DFT results

TbPO4 (I41/amd) was studied in vdW-DF3-opt2 (remark: without LO-TO splitting), where its highest zone-center phonon equals 1025 cm-1. Experiment gives it a highest zone-centre phonon of 1049 cm⁻¹ (zircon, single crystal, 298 K, highest Raman-active mode, B1g internal; 11 of 12 expected Raman modes observed, polarized Raman).
Within PBE+U, HgCr2S4 (Fd-3m) (remark: without LO-TO splitting) is found to have a highest zone-center phonon of 353 cm-1.
Within hybrid DFT (HSE06), C (Fd-3m) (remark: without LO-TO splitting) is found to have a highest zone-center phonon of 1372 cm-1. In the lab, C (Fd-3m) shows a highest zone-centre phonon of 1332 cm⁻¹ (diamond, single crystal, T2g, Raman).
Within PBE+D3, wurtzite InN (P63mc) (remark: without LO-TO splitting) is found to have a highest zone-center phonon of 555 cm-1. When InN (F-43m) is measured, the highest zone-centre phonon is 457 cm⁻¹ (film, Raman scattering).
zinc-blende InSb (F-43m) was studied in rev-vdW-DF2 (remark: without LO-TO splitting), where its highest zone-center phonon equals 168 cm-1. Experiment gives it a highest zone-centre phonon of 184.8 cm⁻¹.
FLi was studied in rVV10 (remark: without LO-TO splitting), where its highest zone-center phonon equals 296 cm-1. In experiments on it, the highest zone-centre phonon is 305.2 cm⁻¹.
rock-salt IK was studied in HSE06+D3 (remark: without LO-TO splitting), where its highest zone-center phonon equals 115 cm-1. Measurements on IK (Fm-3m) find a highest zone-centre phonon of 101 cm⁻¹ (film, far-infrared transmission).
Within LAK, LiYF4 (I41/a) (remark: without LO-TO splitting) is found to have a highest zone-center phonon of 500 cm-1. In the lab, LiYF4 (I41/a) shows a highest zone-centre phonon of 447 cm⁻¹ (Raman).